Simulation summary

| formula | symmetry | measured | method | formation energy [eV/atom] |
|---|---|---|---|---|
| SbAs | R3m | - | DFT-r2SCAN | 0.00 |
| Ru₂BiO₆ | P3̄1m, #162 | - | DFT-r2SCAN | -1.17 |
| ZrY₂N₃ | C2/m, #12 | - | DFT-r2SCAN | -1.97 |
| Ca6N3H2Br | P-3m1 | - | DFT-r2SCAN | -1.17 |
| Na4MgSi2Se6 | C2 | - | DFT-r2SCAN | -1.13 |
| Al₄Hf₄C₇ | P3̄m1, #164 | - | DFT-r2SCAN | -0.68 |
| ureyite (CrNaSi₂O₆) | - | - | r²SCAN+U | -2.83 |
| Ti3MoB4 | Pm | - | DFT-r2SCAN | -0.88 |
| MnCrB₃ | Cmcm, #63 | - | DFT-PBEsol | -0.47 |
| SnK₂Se₃ | P2₁/c, #14 | - | r²SCAN+rVV10 | -1.04 |
| beta-nickelous oxalate | - | formation enthalpy -855.1 kJ/mol (powder) | r²SCAN+U | -1.30 |
| Rh₇Tb₃Si₄ | C2/m, #12 | - | DFT-r2SCAN | -1.08 |